compound  symmetry  system  theory  remark  result  observed
Co<sub>2</sub>Mn  I4/mcm, #140  -  DFT-HSE06  -  magnetic moment 1.16 μB/atom  -
K2TeCl4Br2  I4/mmm  -  optB88-vdW  -  formation energy -1.41 eV/atom  -
Cs<sub>3</sub>RbOI<sub>2</sub>  Immm, #71  +2% biaxial strain in the (001) plane  DFT (LDA)  -  theoretical smallest direct gap 0.816 eV  -
InN  P4<sub>2</sub>/mnm, #136  -1.5% biaxial strain in the (001) plane  TM  -  volume 16.1 Å³/atom  unstrained InN (P63mc): volume = 15.39 Å³/atom (diffraction)
BaMgBi<sub>2</sub>  I4/mmm, #139  -  DFT-PBEsol  -  bulk modulus 34 GPa  -
NbCu<sub>2</sub>CoAl<sub>2</sub>  Pmma, #51  +2% uniaxial strain along [010], other dimensions held  DFT (LDA)  -  density of states within about 0.4 eV of the Fermi level 0.572 states/eV per atom; energy relative to the unstrained cell 3.311 meV/atom; uniaxial stress, positive in tension 4.137 GPa  -
Ba2La2ZnW2O12  R-3  -  SCAN  doubtful: it includes the strain energy of another functional's geometry  formation energy -3.02 eV/atom  -
Pd<sub>3</sub>Sn  P6<sub>3</sub>/mmc, #194  -  TM  doubtful: it includes the strain energy of another functional's geometry  formation energy -0.56 eV/atom  -